DFT results

Q: What does GFN1-xTB (tight binding) give for Bi8Te9 in R-3m (-2% biaxial strain in the (0001) plane)?
A: The mean atomic volume is 30.5 Å3/atom.
When unstrained Bi8Te9 (R-3m) is measured, the volume is 34.02 Å³/atom (diffraction).

Q: What does PBE give for tetragonal ordered Ge0.75Si0.25 in P-4m2 (+4.5% shear strain between [100] and [001])?
A: The lowest zone-center optical phonon frequency (negative if imaginary) is 84.63 1/cm.

Task: estimate the PBE result for HfTaNbC3 in P3m1 (remark: doubtful: it includes the strain energy of another functional's geometry).
Answer: E_form -0.76 eV per atom

Q: What does PBE give for trigonal Ti4MoCAs4 in P3m1?
A: The net magnetic moment μ is 0.19 μ_B/atom.

Task: estimate the PBE+U result for Ba6Cr2W3O18 in R-3m.
Answer: net magnetic moment μ 0.00 μ_B/atom

Q: What does PBEsol give for monoclinic AgGaSSe in Pm?
A: The electronic density of states near the Fermi level (within about 0.2 eV) is 0.351 states/eV per atom.

Task: estimate the optB88-vdW result for Ni3Pd3Sn2 in Pmm2.
Answer: mean atomic volume 15.0 Å3/atom

Q: What does LDA give for Cd5HgTe6 in P-3m1 (remark: doubtful)?
A: The electronic density of states near the Fermi level (within about 0.4 eV) is 0.371 states/eV per atom.

Q: What does PBEsol give for rhombohedral NiPd in R-3m (remark: doubtful)?
A: The net magnetic moment μ is 0.53 μ_B/atom.

Q: What does vdW-DF-cx give for hexagonal Hf5CuSn3 in P6_3/mcm (at 8 GPa)?
A: The electronic density of states near the Fermi level (within about 0.4 eV) is 0.664 states/eV per atom.

Task: estimate the GW (G₀W₀@PBE) result for zinc-blende InP in F-43m.
Answer: calculated bandgap 0.92 eV
When InP (F-43m) is measured, the band gap is 1.3 eV (300 K).

Q: What does PET-OMat-S+D3(BJ) (machine-learned potential) give for In2SeS in R3m (remark: without LO-TO splitting)?
A: The maximum zone-center phonon frequency (no LO-TO splitting) is 259 1/cm.

Task: estimate the PBEsol result for rhombohedral FeCo2 in R3m (+3% biaxial strain in the (10-10) plane, other dimensions held) (remark: doubtful).
Answer: electronic density of states near the Fermi level (within about 0.2 eV) 1.099 states/eV per atom, DOS spin polarization near EF -51.41 %, maximum local spin moment 2.814 μB and strain energy 24.38 meV/atom

Q: What does r2SCAN give for rhombohedral dichromium trisulfide (remark: not the ground state)?
A: The maximum local spin moment is 3.106 μB.
When it is measured, the ordered moment is 1.82 μB (β, for Cr, 4.2 K, Cr III site).

Q: What does rev-vdW-DF2 give for orthorhombic ordered RuCl1.5Br1.5 in Amm2 (+2% uniaxial strain along [100])?
A: The calculated bandgap is 0.00 eV.

Q: What does PBE give for trigonal ordered AlAs0.5Sb0.5 in P3m1 (remark: doubtful: the gap is so narrow that the bands may be inverted)?
A: The electron effective mass m* is 0.09 m₀.

Q: What does PET-MAD-S 1.6 (machine-learned potential) give for tetragonal ordered Hf0.25Zr0.75N in P4/mmm?
A: The lowest zone-center optical phonon frequency (negative if imaginary) is 101.3 1/cm.

Q: What does PBEsol give for body-centered cubic aluminium?
A: The mean atomic volume is 16.6 Å3/atom.
In experiments on Al (Fm-3m), the volume is 16.41 Å³/atom (diffraction).

Q: What does PBE give for hexagonal MoSiC2 in P6_3mc (+1% biaxial strain in the (0001) plane)?
A: The a is 3.145 angstrom, the c lattice constant is 11.12 angstrom, the density is 5.161 g/cm³, the mean distance to the closest neighbouring atom is 1.947 angstrom, the distance from silicon to the closest atom in its first coordination shell is 1.901 angstrom and the maximum first-shell bond length around silicon is 1.954 angstrom.

Task: estimate the PBEsol result for BaSrZrSnO6 in F-43m (+1.2% biaxial strain in the (001) plane).
Answer: strain energy 4.058 meV/atom and mean in-plane stress (negative in compression) 3.907 GPa

Q: What does r2SCAN give for monoclinic ordered Mg0.5Cd0.25Zn0.25O in Cm?
A: The calculated bandgap is 1.83 eV.

Task: estimate the r2SCAN result for rhombohedral InGaO3 in R3c (+3% uniaxial strain along [0001]).
Answer: strain energy 6.366 meV/atom and uniaxial normal stress (compression negative) 6.213 GPa

Q: What does r2SCAN give for cubic MnFePd6 in Fm-3m (+1.5% biaxial strain in the (001) plane) (remark: doubtful)?
A: The DOS spin polarization near EF is -39.25 %.

Q: What does PBEsol give for Na2InScF6 in Fm-3m?
A: The electron effective mass m* is 0.78 m₀.